Calculated properties

Ag6Zn7 (R-3m) by r2SCAN → volume 15.4 Å³ per atom
NbSe2 (R-3m, rhombohedral) by r2SCAN+rVV10 → volume 22.6 Å³ per atom [measured: NbSe2 (P-6m2): volume = 21.56 Å³/atom (diffraction)]
AlNi4Ca2Si3 (P-4m2, tetragonal) by r2SCAN → volume 15.3 Å³ per atom
HgB12H12 (C2/c) by r2SCAN → volume 9.8 Å³ per atom
TiMnFe4 (F-43m) by r2SCAN → volume 12.9 Å³ per atom
V6MoAl (Pm-3) by r2SCAN → volume 13.8 Å³ per atom
TaFrN2 (Fd-3m, cubic) by r2SCAN → volume 22.1 Å³ per atom
W4VO12 (Fmmm, orthorhombic) by r2SCAN+U → volume 12.2 Å³ per atom
ZnFe14V (Cmmm, orthorhombic) by r2SCAN → volume 11.9 Å³ per atom
RhNb3P6O24 (R3, rhombohedral) by r2SCAN → volume 13.9 Å³ per atom
Ir4Ca3Si4 (Immm, orthorhombic) by r2SCAN → volume 18.5 Å³ per atom [measured: Ir4Ca3Si4 (I-43m): volume = 18.55 Å³/atom (diffraction)]
Ga5Zn4Ag (C2/m, monoclinic) by r2SCAN → volume 16.7 Å³ per atom
Ag5Cl2F5 (P-1, triclinic) by r2SCAN → volume 16.6 Å³ per atom
Ga4Co2La3 (C2/m, monoclinic) by r2SCAN → volume 21.7 Å³ per atom
RuCeRa2O6 (Fm-3m, cubic) by r2SCAN → volume 15.4 Å³ per atom
PuLa2Ba3Te6 (C2/m, monoclinic) by r2SCAN+rVV10 → volume 37.5 Å³ per atom
RaLiPO4 (P31c, trigonal) by r2SCAN → volume 14.7 Å³ per atom
Sr2AgGe2Si (Fmmm) by r2SCAN → volume 24.8 Å³ per atom
BiSmK2Se4 (P2/m, monoclinic) by r2SCAN+rVV10 → volume 29.8 Å³ per atom
ReBaO4 (I4_1/a, tetragonal) by r2SCAN → volume 17.0 Å³ per atom
PdSrGeSi2 (I4mm, tetragonal) by r2SCAN → volume 19.3 Å³ per atom
Ga3Ni2Ca3 (Cmcm, orthorhombic) by r2SCAN → volume 20.6 Å³ per atom
Co3Si (Pnma, orthorhombic) by r2SCAN → volume 10.6 Å³ per atom
Zn2AuMgSr (Imm2, orthorhombic) by r2SCAN → volume 22.0 Å³ per atom